formula  space group  system  theory  remark  result  measured
Sc4C3  I-43d, No. 220  -  r2SCAN meta-GGA  -  magnetic moment 0.00 μB/atom  -
Ca2In  Pnma, No. 62  -  r2SCAN meta-GGA  -  magnetic moment 0.00 μB/atom  -
Ti3Pd2(001) surface  I4/mmm, No. 139  -  r2SCAN meta-GGA  -  surface energy 1.88 J/m2  -
Ti2CN  P4/mmm  -  r2SCAN meta-GGA  -  volume 9.8 Å³/atom  -
ordered AgI1.5Cl0.5  P-1, No. 2  -  r2SCAN+rVV10  -  formation energy -0.29 eV/atom  -
Sb2Se2S  Pnma, No. 62  -  HSE06 hybrid DFT  -  calculated band gap 1.58 eV  Sb2Se2S (alloy, Pnma): band gap 1.25 eV (nanostructure, optical absorption)
ordered Sn0.5Ge0.5O2  P-421m, No. 113  -  HSE06 hybrid DFT  -  calculated band gap 2.99 eV  -
RuB4  Pmmn  -  r2SCAN meta-GGA  -  volume 8.1 Å³/atom  -
Ag3ZrTe4  P-43m  (100) surface  r2SCAN meta-GGA  -  work function 5.09 eV  -
Y5Mo2O12  C2/m, No. 12  -  r2SCAN+DMFT at 600 K  -  magnetic ions' share of the states at the poorer edge of the gap by DMFT, taken as 0 if there is no gap or a wide band sets it 0.00 %  -
Ag3P11  Cm, No. 8  -  HSE06 hybrid DFT  -  calculated least direct gap 1.86 eV; calculated band gap with spin-orbit coupling 1.44 eV  -
ordered Sc0.125Al0.875N  Cm, No. 8  -  r2SCAN meta-GGA  -  volume 10.9 Å³/atom  -
Y6BiSe4  Cmcm, No. 63  -  r2SCAN meta-GGA  -  density 6.19 g/cm³; energy above competing phases 3 meV/atom; cohesive energy 5.05 eV/atom; states at Fermi level 0.56 per eV per atom  -
FeRh4Ga5  P4/mmm, No. 123  -  r2SCAN meta-GGA  -  bulk modulus 181 GPa  -
Zr2Rh5Ga  P4/mmm  -  r2SCAN meta-GGA  -  formation energy -0.87 eV/atom  -
Mg2HgZnSe4  I-42m  -  r2SCAN+rVV10  -  bulk modulus 55 GPa  -
Na2PdSe2  Cmc21, No. 36  -  HSE06+D3  -  calculated least direct gap 2.21 eV; density 4.96 g/cm³; energy above competing phases -43 meV/atom  -
Y5ScN6  C2/m, No. 12  -  derived from DFT (r2SCAN)  -  band gap of the r2SCAN run from which G0W0 starts 0.53 eV  -
spinel ZnIn2O4  Fd-3m, No. 227  -  evGW0 from r2SCAN  -  least direct gap by evGW0 3.53 eV  -
SrHgO2  R-3m  -  r2SCAN meta-GGA  -  formation energy -1.85 eV/atom  -
Sc4AuCd3(118) surface  P4/mmm, No. 123  -  r2SCAN meta-GGA  perhaps lowered by a distortion  surface energy 1.30 J/m2  -
barite-type CaSO4(001) surface  -  -  r2SCAN meta-GGA  -  surface energy 0.49 J/m2  -
Mn2Al3(310) surface  P4132, No. 213  -  r2SCAN meta-GGA  -  work function 4.21 eV  -
AgAsO2  C2  -  AFQMC on the volume (with the RPA's size correction)  -  bulk modulus by AFQMC 46.4 GPa; volume by AFQMC 16.79 Å³ per atom; correction by AFQMC to the volume 0.7 %  -